Simulation summary

Q: What does DFT (PBEsol) give for Au5Ag (P-6m2)?
A: The DOS within ~0.2 eV of E_F is 0.296 states/eV per atom, the ħω_p (directional average) is 8.433 eV, the ħω_p,ab is 8.840 eV, the bare c-axis plasma frequency ω_p,c is 7.552 eV, the ρ_0λ averaged over transport directions is 8.756 10⁻¹⁶ Ω m² and the product of resistivity and electron mean free path in the ab plane is 7.894 10⁻¹⁶ Ω m².

Q: What does BEEF-vdW give for Sc3Zr (I4/mmm)?
A: The V/N is 23.7 Å^3/atom.

Q: What does DFT (PBEsol) give for MgSiPAs (Cc)?
A: The reciprocal of the direction-averaged inverse hole effective mass is 0.282 m0, the polycrystalline shear modulus in the Voigt-Reuss-Hill approximation is 29.22 GPa, the E_Hill is 76.74 GPa, the Poisson's ratio ν_H in the Hill approximation is 0.313, the longitudinal wave speed c_L in a polycrystal is 5.992 km/s and the v_t (polycrystal) is 3.124 km/s.

Task: estimate the DFT (PBEsol) result for SnGeSeTe (R3m).
Answer: second-order elastic constant C33 54.64 GPa, second-order elastic constant C44 39.41 GPa, Poisson's ratio ν_H in the Hill approximation 0.227, longitudinal wave speed c_L in a polycrystal 3.646 km/s, v_t (polycrystal) 2.167 km/s and Debye temperature Θ_D from the average sound velocity 239.9 K

Task: estimate the rev-vdW-DF2 result for SrRh2Sn2 (I4/mmm).
Answer: formation enthalpy -0.36 eV per atom

Task: estimate the DFT (PBEsol) result for KAlSeTe (I2_12_12_1) (+2.4% uniaxial strain parallel to [010]).
Answer: calculated VBM–CBM gap 2.27 eV

Q: What does PET-OMAD-S (machine-learned potential) give for Sc2CuAgSn2S6 (Cm) (-1% uniaxial strain parallel to [100])?
A: The strain-induced change in total energy is 0.292 meV/atom and the stress along the uniaxial loading direction (positive for tension) is -0.455 GPa.

Task: estimate the PET-OMAD-S (machine-learned potential) result for ZnPb3Sn2Te6 (C2/m).
Answer: frequency of the lowest Γ-point optical mode (negative values denote imaginary frequencies) -33.33 cm^-1

Task: estimate the r2SCAN meta-GGA result for Mg2ScCu (I4/mmm).
Answer: V/N 19.5 Å^3/atom

Q: What does r2SCAN meta-GGA give for chalcopyrite ZnGeP2 (I-42d) (-0.5% biaxial strain in the (001) plane)?
A: The ε_zz (z normal to the (001) plane) is 0.439 %.

Task: estimate the HISS result for Zr6CN5 (P4/mmm).
Answer: calculated VBM–CBM gap 0.00 eV

Q: What does r2SCAN meta-GGA give for Tl2HSeBr (P21/m) (remark: doubtful)?
A: The average electron effective mass is 0.32 m0.

Task: estimate the r2SCAN meta-GGA result for AgSO4 (P-1) (-1.5% biaxial strain in the (010) plane) (remark: without LO-TO splitting).
Answer: top zone-centre optical mode 1095 cm^-1
When unstrained AgSO4 (beta, monoclinic CuSO4-related, P21/c) is measured, the highest zone-centre phonon is 1184 cm⁻¹ (powder, Raman spectroscopy).

Task: estimate the DFT (PBEsol) result for TaSi2C3 (P3m1).
Answer: second-order elastic constant C33 436.2 GPa, second-order elastic constant C44 53.59 GPa, Poisson's ratio ν_H in the Hill approximation 0.298, longitudinal wave speed c_L in a polycrystal 7.286 km/s, v_t (polycrystal) 3.911 km/s and Debye temperature Θ_D from the average sound velocity 574.7 K

Task: estimate the MACE-MPA-0 (machine-learned potential) result for Sc5GaN6 (P2/m).
Answer: formation enthalpy -1.62 eV per atom

Q: What does DFT (PBEsol) give for K2ScH5 (P4/mmm)?
A: The second-order elastic constant C13 is 5.13 GPa, the second-order elastic constant C33 is 62.08 GPa, the second-order elastic constant C44 is 6.37 GPa, the Poisson's ratio ν_H in the Hill approximation is 0.252, the longitudinal wave speed c_L in a polycrystal is 4.412 km/s and the v_t (polycrystal) is 2.541 km/s.